Compound, Space group, Case, experiment, Theory, Remark, Result
Se4SnW, #156, -, -, r2SCAN+rVV10, -, average DOS within approximately ±0.2 eV of the Fermi level 0.246 states/eV per atom
NbMo, Cmmm, -3% biaxial strain in the (001) plane, -, MACE-MPA-0 (machine-learned potential), without LO-TO splitting, highest optical phonon frequency at Γ 228 cm⁻¹
HfO8Zr3, #115, (001) plane strained biaxially by +1.5%, -, PBEsol, -, cell length a 3.632 Å; c 10.27 Å; calculated density 7.113 g/cm³; average nearest-neighbour interatomic distance 2.086 Å; shortest bond length from O to its first coordination sphere 2.078 Å; maximum first-shell O–neighbour separation r_max 2.089 Å
CuP2 (copper diphosphide), #14, uniaxial [010] strain of +2.4%, -, r2SCAN, -, minimum optical phonon frequency ω_min at the Γ point (imaginary modes negative) 87.34 cm⁻¹
Y4AsO4Cl, P2/m, +1% uniaxial strain along [010], -, r2SCAN, -, maximum first-shell Y–neighbour separation r_max 2.361 Å; average strain perpendicular to the loading direction -0.275 %
Co2NiPtSi4, #6, (001) plane strained biaxially by -1.5%, -, r2SCAN, -, average DOS within approximately ±0.2 eV of the Fermi level 0.227 states/eV per atom
HfO6Ti2, #164, -, -, r2SCAN, -, theoretical energy band gap 1.9 eV
C2InNb, #186, -, -, PET-OMAD-S (machine-learned potential), -, volume per atom 15 Å³/atom
Mo2W, #164, -, -, r2SCAN, -, cell length a 4.471 Å; c 2.737 Å; calculated density 13.16 g/cm³; average nearest-neighbour interatomic distance 2.735 Å; shortest bond length from Mo to its first coordination sphere 2.734 Å; maximum first-shell Mo–neighbour separation r_max 2.740 Å
LiFePO4 (lithium ferrophosphate), #82, "AFM, alternating (001) planes", LiFePO4 (Pnma): density 3.5 g/cm³, PBEsol, -, cell length a 4.308 Å; c 8.996 Å; calculated density 3.138 g/cm³; average nearest-neighbour interatomic distance 1.675 Å
CaFe2GeO6, #5, -, -, PBE+U, -, cell length a 10.26 Å; b 8.956 Å; c 5.544 Å; angle between the a and c axes of the conventional cell 104.0 deg
FLi4Mn3O6, #12, -, -, PBE+U, -, maximum spin magnetic moment on a single atom 3.890 μ_B
LaB6, Pm-3m, -0.75% uniaxial strain along [001], unstrained LaB6 (Pm-3m): volume 10.26 Å³/atom (diffraction), r2SCAN, -, volume per atom 10 Å³/atom
Ba2MoNiSe6, #225, -, -, PBEsol, doubtful, net spin moment 0.1 Bohr magnetons per atom
cubic perovskite SrCoO3, Pm-3m, spins alternating (110) planes, "SrCoO3 (cubic perovskite, Pm-3m): saturation moment per atom 0.5 μB", PBE, -, net spin moment 0.0 Bohr magnetons per atom
Mg (elemental magnesium), #225, -, -, LDA, -, average DOS within approximately ±0.2 eV of the Fermi level 0.472 states/eV per atom
cubic LaO3Sc, -, in the ScInO3 lattice, -, SevenNet-0 (machine-learned potential), -, polycrystalline shear modulus in the Voigt-Reuss-Hill approximation 85.31 GPa; VRH-averaged elastic modulus E 217.5 GPa; elastic modulus C11 312.5 GPa; elastic modulus C12 84.89 GPa; elastic modulus C44 70.24 GPa; Hill-averaged Poisson ratio 0.275
BiFe2LaO6, #146, (0001) plane strained biaxially by +1.6%, -, r2SCAN, -, cell length a 5.695 Å; c 13.52 Å; calculated density 7.288 g/cm³; average nearest-neighbour interatomic distance 2.066 Å; shortest bond length from Bi to its first coordination sphere 2.323 Å; maximum first-shell Bi–neighbour separation r_max 2.459 Å
BaHf2O6Sr, #123, -, -, PBEsol, doubtful, harmonic mean of the directional hole effective masses 1.213 m₀
1T'-TaTe2, C2/m, +2.4% biaxial strain in the (001) plane, -, PBE+D3(BJ), -, "average DOS within approximately ±0.2 eV of the Fermi level 0.407 states/eV per atom; elastic strain energy 9.935 meV atom⁻¹; average in-plane normal stress (+ tensile, − compressive) 2.425 GPa"
W3Co3SnGeSi2, Pm, -, -, PBEsol, -, volume per atom 14 Å³/atom
CuAu-ordered AlAs2Ga, #115, -, -, PBE+D3(BJ), -, volume per atom 23 Å³/atom
BeCdClN, #156, external pressure of 10 GPa, -, WC, -, volume per atom 15 Å³/atom
Mg2SSe, #156, -, -, BLYP, -, harmonic mean of the directional hole effective masses 0.676 m₀